{"compound": "orthorhombic ordered Mg0.75Cd0.25O", "space_group": "Cmmm", "method": "hybrid DFT (HSE06)", "calculated minimum vertical band gap [eV]": 4.237}
{"compound": "r-BS", "space_group": "R-3m", "method": "N12-SX", "calculated minimum vertical band gap [eV]": 4.285}
{"compound": "tetragonal Li2O", "space_group": "P42/mnm", "system": "uniaxial strain ∥ [100]: +1.5%, transverse dimensions constant", "method": "HSE12s", "calculated minimum vertical band gap [eV]": 5.388}
{"compound": "rock-salt CaTe", "method": "DFT (PBEsol)", "calculated minimum vertical band gap [eV]": 2.451}
{"compound": "orthorhombic Zn2SiO4", "space_group": "Cmmm", "method": "PBE0", "calculated minimum vertical band gap [eV]": 4.550, "experiment": "Zn2SiO4 (willemite, R-3): band gap 5.4 eV"}
{"compound": "GaAlTe2", "space_group": "P-6m2", "method": "DD-RSH-CAM", "calculated minimum vertical band gap [eV]": 2.105}
{"compound": "hexagonal CsCaAt3", "space_group": "P63/mmc", "method": "AM05+SOC", "calculated minimum vertical band gap [eV]": 2.021}
{"compound": "tetragonal ordered In0.75Ga0.25As", "space_group": "P-4m2", "system": "+1.5% biaxial strain parallel to (110)", "method": "TASK", "calculated minimum vertical band gap [eV]": 0.509, "experiment": "unstrained In0.75Ga0.25As (alloy, F-43m): band gap 0.57 eV (13 K, photoluminescence)"}
{"compound": "orthorhombic As2Se3", "space_group": "Pnma", "method": "rev-vdW-DF2", "remark": "doubtful: it relaxed to a cell whose proportions differ from the given one's by over 8%", "calculated minimum vertical band gap [eV]": 0.536, "experiment": "As2Se3 (phase not stated): smallest direct gap 2.0 eV (single crystal, 300 K, optical absorption)"}
{"compound": "tetragonal TiSi4C5", "space_group": "I-4", "method": "HSEsol", "calculated minimum vertical band gap [eV]": 2.680}
{"compound": "orthorhombic AlGa2NAs2", "space_group": "Imm2", "method": "LAK", "calculated minimum vertical band gap [eV]": 0.292}
{"compound": "tetragonal BaScGeF", "space_group": "P4/nmm", "system": "+1% biaxial strain parallel to (110)", "method": "hybrid DFT (HSE06)", "calculated minimum vertical band gap [eV]": 1.409}
{"compound": "15R-SiC", "system": "+0.8% biaxial strain parallel to (11-20)", "method": "DD-PBE0", "calculated minimum vertical band gap [eV]": 4.252, "experiment": "unstrained SiC (cubic, F-43m): smallest direct gap 6.0 eV (300 K)"}
{"compound": "rhombohedral TeSeO6", "space_group": "R-3", "system": "-1.2% [0001] uniaxial strain", "method": "TASK", "calculated minimum vertical band gap [eV]": 2.009}
{"compound": "monoclinic Cu2GeSTeSe", "space_group": "P21", "method": "PBE0-1/3+SOC", "calculated minimum vertical band gap [eV]": 2.200}
{"compound": "rhombohedral Mg3CdSTe3", "space_group": "R3m", "method": "DFT (r2SCAN)", "calculated minimum vertical band gap [eV]": 2.153}